Q: What does HSE06+D3(BJ) give for Ti3TeSe5 (P31m, No. 157)?
A: The mean atomic volume is 21 Å³ per atom.

Q: What does PBEsol+SOC give for SmIr2Ge2 (I4/mmm, No. 139)?
A: The DOS near EF (about ±0.2 eV) is 1.868 states/eV per atom, the largest atomic spin magnetic moment is 5.348 μB and the largest magnitude of the atomic orbital moment μL is 1.742 μB.

Q: What does DFT-PBEsol give for Mn2Rh2BiSb (P-4m2)?
A: The net magnetic moment μ is 1.1 μ_B/atom.

Q: What does r2SCAN+D3(BJ) give for HfZr2S2Se2Te2 (Cm, No. 8) (+2.4% (001) biaxial strain)?
A: The calculated band gap is 0.0 eV.

In experiments on KTaO3 (Pm-3m), the volume is 12.69 Å³/atom (298 K, diffraction).
Q: What does DFT-PBEsol give for KTaO3 (Cmmm)?
A: The mean atomic volume is 13 Å³ per atom.

Q: What does DFT-PBEsol give for Zr3W2AlC2 (P3m1, No. 156)?
A: The mean atomic volume is 16 Å³ per atom.

Q: What does r2SCAN+D3(BJ)-ATM give for CsTiO6Cl (P312, No. 149)?
A: The softest optical mode frequency at q = 0 (negative if unstable) is 58.15 1/cm, the orientationally averaged electronic relative permittivity εr,∞ is 3.620 and the isotropically averaged refractive index n(λ → ∞) is 1.903.

Q: What does DFT-HSE06 give for TiV2C2 (Immm, No. 71)?
A: The softest optical mode frequency at q = 0 (negative if unstable) is 225.6 1/cm.

Q: What does SOGGA11 give for CdHg2Cu2Te5 (R3m)?
A: The calculated band gap is 0.0 eV.

Task: estimate the PBEsol+U result for NdIrSi3 (I4mm, No. 107).
Answer: calculated band gap 0.0 eV

Q: What does DFT-HSE06 give for Zr2CO (R-3m, No. 166) (at p = 6 GPa)?
A: The DOS near EF (about ±0.2 eV) is 0.231 states/eV per atom and the average Fermi velocity is 7.776 10⁵ m/s.

Q: What does r2SCAN+D3(BJ) give for SrRuTeO6 (P312) (at 10 GPa)?
A: The largest atomic spin magnetic moment is 1.272 μB.